DFT results

| formula | symmetry | theory | remark | volume [Å³ per atom] | observed |
|---|---|---|---|---|---|
| CsTlTeSe2 | C2/m, #12 | r2SCAN | - | 37 | - |
| SiO2 (silica) | P1, #1 | r2SCAN | - | 17 | volume = 14.74 Å³/atom (diffraction) |
| MoAs2 (molybdenum diarsenide) | C2/m, #12 | PET-OMat-S (machine-learned potential) | - | 17 | MoAs2 (C2): volume = 16.77 Å³/atom (diffraction) |
| KBaHgSb | F-43m, #216 | r2SCAN | - | 36 | - |
| Sc3Ni2Ga | P4/mmm, #123 | PET-OMat-S (machine-learned potential) | - | 17 | - |
| In2Al5GaTeSe3S4 | Cm, #8 | r2SCAN+D3(BJ) | - | 25 | - |
| Be3ZnTeS3 | R3m, #160 | PET-MAD-S 1.6 (machine-learned potential) | - | 18 | - |
| Hf3ZrSe6Te2 | Cm, #8 | HSE06+D3 | - | 27 | - |
| Mg2TiO4 (magnesium orthotitanate) | P-1, #2 | MACE-MPA-0 (machine-learned potential) | - | 12 | - |
| MgYCu2 | Fm-3m, #225 | PET-OMat-S (machine-learned potential) | - | 18 | - |
| LiBaBiI3Cl3 | P1 | SevenNet-l3i5 (machine-learned potential) | - | 37 | - |
| BaMgS2 | Pnma, #62 | HSE06 | - | 26 | - |
| SrBiSe2F | P4/nmm, #129 | r2SCAN+D3(BJ) | - | 25 | - |
| LaAuAl2 | C2/m, #12 | r2SCAN | - | 23 | - |
| NiAgCu2 | I4/mmm, #139 | r2SCAN | - | 13 | - |
| MgAl2Se3S | Cm | PET-OMat-S+D3(BJ) (machine-learned potential) | - | 24 | - |
| BaSrIr2O6 | P3m1 | r2SCAN | - | 15 | - |
| TiCo | Cmcm | r2SCAN+rVV10 | - | 13 | - |
| Pd2CuAl3 | P-3m1, #164 | EAM (force field) | - | 15 | - |
| TlAsTe2 | R3m, #160 | PBEsol | - | 30 | - |
| Zr3Sn | Pm-3m | PBEsol | - | 22 | Zr3Sn (Pm-3n): volume = 22.31 Å³/atom (diffraction) |
| TiTe2 (titanium ditelluride) | R-3m, #166 | r2SCAN+D3(BJ) | - | 28 | TiTe2 (P-3m1): volume = 26.76 Å³/atom (diffraction) |
| ordered BaSe0.75Te0.25 | Pmmm, #47 | LDA | - | 36 | - |
| NiCu2Al | I-4m2, #119 | r2SCAN+rVV10 | - | 12 | - |
| Pd4Ni4Pt | I4/mmm, #139 | PBEsol | - | 13 | - |
| Fe5Ni7 | Cmmm, #65 | EAM (force field) | - | 11 | - |
| Ba2Pt2Al | R-3m, #166 | PET-OMat-S (machine-learned potential) | - | 34 | - |
| Ba4Sr3CaBi4 | I-42m, #121 | PBEsol | - | 40 | - |
| Tl3WO3F3 | R3 | HSE06 | doubtful: it relaxed to a cell whose proportions differ from the given one's by over 8% | 19 | - |
| KLi2As | Pmmn, #59 | HSE06 | - | 23 | - |
| ordered Cd0.875Hg0.125O | Cmmm, #65 | SevenNet-l3i5+D3(BJ) (machine-learned potential) | - | 14 | - |
| CuInGeSe4 | C2 | r2SCAN | - | 26 | - |